DFT results

Crystal	Symmetry	System	Theory	Remark	Result	observed
Sc5Ag4Tl	P4/mmm, no. 123	-	r2SCAN+SOC	-	atomic volume 20.5 Å³/atom	-
Lu3Pb7	Cmmm	-	HSE06	-	atomic volume 27.8 Å³/atom	-
VSi4	Im-3m	-	SCAN	-	calculated band gap 0.00 eV	-
Pb4Cu4TeSSe4	P-1, no. 2	under biaxial strain of -2.4% in the (100) plane	r²SCAN	-	atomic volume 23.4 Å³/atom	-
CrV2CN2	I4/mmm, no. 139	-	PBEsol	not the ground state	K_0 277 GPa	-
Ti2Nb5	C2/m, no. 12	-	MACE-MPA-0 (machine-learned potential)	-	K_0 123 GPa	-
VFeAs2	Pmc21, no. 26	-	HSE06	-	E_form -0.37 eV atom⁻¹	-
Ba3As2S8	P-3m1, no. 164	-	LDA	-	calculated direct band gap 1.008 eV	-
A15 Mo3Sn	-	-	r²SCAN	-	N(E) within ~0.2 eV of E_F 0.556 states/eV per atom	-
Li2CdSiS2Se2	C2, no. 5	-	PBEsol	without LO-TO splitting	highest optical phonon frequency at Γ 510 cm^-1	-
Gd3Pt2AuIn3	P-62m, no. 189	using the La3Pt2AuIn3 cell parameters	v2-sregTM	-	calculated band gap 0.00 eV	-
LaCo	P63/mmc, no. 194	under biaxial strain of -0.5% in the (0001) plane	PBEsol	doubtful	magnetization M 0.26 μB per atom	-
C6H6N2OS2	P21, no. 4	-	r2SCAN+D3(BJ)	doubtful: two programs disagree under rVV10	unit cell dimension b 4.693 angstrom	-
C16H4F10N4	P-1, no. 2	under 2 GPa	rev-vdW-DF2	doubtful	hole conductivity effective mass (directional harmonic mean) 2.400 m₀	-
RhPdNi2Ga2	P4mm	-	PET-OMat-S (machine-learned potential)	-	Hill shear modulus 29.80 GPa; VRH Young's modulus 84.16 GPa; elastic constant C11 173.7 GPa; elastic constant C12 157.1 GPa; elastic constant C13 136.0 GPa; elastic constant C33 237.3 GPa	-
Ti2Co3Si	P63/mmc	-	r²SCAN	-	elastic constant C33 403.4 GPa; elastic constant C44 60.94 GPa; polycrystalline Poisson's ratio ν (Hill average) 0.298; longitudinal wave velocity of the polycrystalline aggregate 7.219 km/s; polycrystalline transverse sound velocity 3.875 km/s; elastic-constant Debye temperature T_D 561.9 K	-
NbZn2Sn	P4/mmm	-	PBEsol	-	atomic volume 16.6 Å³/atom	-
TiSn2S4Se2	Cm	-	MGGAC	doubtful	electron effective mass m* 1.12 m₀	-
CuTiO3	Pnma	-	PET-OMat-S (machine-learned potential)	-	atomic volume 10.3 Å³/atom	-
CdHg4Se5	I-4, no. 82	-	PBEsol	-	atomic volume 28.9 Å³/atom	-
Hf2MoIn	P4/mmm, no. 123	-	OFR2	-	N(E) within ~0.2 eV of E_F 0.535 states/eV per atom; average Fermi velocity 4.309 10⁵ m/s	-
HfZr	P-6m2, no. 187	under biaxial strain of +3% in the (0001) plane	LDA	-	lowest zone-center optical phonon frequency (negative if imaginary) 79.83 cm^-1	-
NaPb4Ta3O12	Im-3m, no. 229	using the NaBa4Ta3O12 cell parameters	HSE06	-	electron effective mass m* 0.28 m₀	-
Na2H4GaO4Cl	P4/nmm, no. 129	-	EV93	doubtful	hole conductivity effective mass (directional harmonic mean) 4.763 m₀	-
CeCu2Si2	I4/mmm, no. 139	-	MS1	doubtful: the cells may be in different spin or electronic states, so their differences needn't come from the stated change	N(E) within ~0.2 eV of E_F 0.906 states/eV per atom	-
Ga4AlB3Sb8	Pmm2, no. 25	-	PET-OMat-S (machine-learned potential)	-	elastic-constant Debye temperature T_D 284.0 K	-
MnPdS2	R-3m, no. 166	-	r²SCAN	doubtful: it relaxed to a cell whose proportions differ from the given one's by over 8%	magnetization M 0.77 μB per atom	-
PdCu2Al3	P4/mmm	-1.6% biaxial strain in the (001) plane	r²SCAN	-	calculated band gap 0.00 eV	-
Hf5S6Te4	P3m1, no. 156	under biaxial strain of +1.5% in the (0001) plane	HSE06+D3(BJ)	-	calculated direct band gap 0.779 eV	-
SeO3	P-421c, no. 114	under 4 GPa	r2SCAN+D3(BJ)	-	atomic volume 12.7 Å³/atom	SeO3 (P-421c) at ambient pressure: volume 15.32 Å³/atom (diffraction)
La4CoPdSn8	Cm, no. 8	-	PET-OMat-S (machine-learned potential)	-	Hill shear modulus 31.49 GPa; VRH Young's modulus 80.67 GPa; polycrystalline Poisson's ratio ν (Hill average) 0.281; longitudinal wave velocity of the polycrystalline aggregate 3.745 km/s; polycrystalline transverse sound velocity 2.068 km/s; elastic-constant Debye temperature T_D 228.9 K	-
NpOI	P4/nmm	-	mBEEF	doubtful	N(E) within ~0.2 eV of E_F 1.540 states/eV per atom; spin polarization near the Fermi level 100 %	-